Simulation summary

Crystal	Space group	Case	Theory	Remark	Work function [eV]	lab value
NbTiSi4(110)	F222, No. 22	6.2 Å thick film	DFT-PBE	-	4.24	-
AuCu	P-6m2	(11-20) surface, 5.7 Å film	DFT-PBE	-	4.89	-
AgCuO4	Imma	(110) surface, 4.1 Å film	PBE+D3(BJ)	-	7.55	-
CuCo(11-20)	P-6m2, No. 187	4.9 Å thick film	DFT-PBE	-	3.79	-
ordered Zr0.5Ti0.5Si(100)	Pmn21, No. 31	3.7 Å thick film	DFT-r2SCAN	-	4.05	-
PTaC2(11-20)	R3m, No. 160	12.1 Å thick film	DFT-PBE	-	3.64	-
InAgNi(11-20)	P3m1, No. 156	8.9 Å thick film	DFT-PBEsol	-	4.52	-
hcp lutetium(11-20)	-	6.9 Å thick film	WC	-	2.37	Lu (hcp, P63/mmc): work function = 3.3 eV
monoclinic CoGe	C2/m	(100) surface, 16.9 Å film	DFT (LDA)	-	4.80	-
PtNi2	Immm	(100) surface, 5.3 Å film	vdW-DF-C09	-	4.59	-
GST124	R3m, No. 160	2D sheet, 2-layer slab	rev-vdW-DF2	doubtful	4.41	-
NbSnS4	-	Al substituting for Sn in a sheet, 25% Al	DFT-PBEsol	-	5.68	-
Al4ZnCu(100)	I422, No. 97	9.3 Å thick film	DFT-PBEsol	-	4.21	-
Zr	Fm-3m	(001) surface, 8.9 Å film	DFT-PBEsol	-	4.03	Zr (phase not stated): work function = 4.1 eV (polycrystal, Richardson value with fitted prefactor, thermionic emission)
orthorhombic TiNiSi	Pnma	(100) surface, 6.1 Å film	DFT-PBE	-	4.64	-
ZnCuSrGe2(100)	I-4m2, No. 119	8.5 Å thick film	DFT-PBEsol	-	3.79	-
molybdenum diselenide	-	iron on the molybdenum site in a sheet, Fe doping level: 14.3%	DFT-PBE	-	4.63	-
anti-CdCl2-type diyttrium carbide(11-20)	-	7.1 Å thick film	DFT (LDA)	-	2.95	Y2C (R-3m): work function = 2.9 eV (polycrystal, photoelectron spectroscopy)
ordered W0.5Mo0.5(100)	Cmmm, No. 65	7.9 Å thick film	DFT-PBEsol	-	4.17	-
ZrTiC2	Pmmn	(010) surface, 9.0 Å film	DFT-r2SCAN	-	4.11	-
pyrite palladium diselenide(001)	-	12.4 Å thick film	DFT-PBEsol	-	4.86	PdSe2 (puckered pentagonal layered, Pbca): work function = 4.88 eV (film, 20 layers, Kelvin probe force microscopy)
rock-salt ScSb	Fm-3m	(001) surface, 11.8 Å film	RPBE	-	4.22	-
HgPt2Fe(110)	P4/mmm, No. 123	6.1 Å thick film	DFT-r2SCAN	-	4.82	-
Al2Ba3Si2(100)	Immm, No. 71	8.5 Å thick film	DFT-PBE	-	2.70	-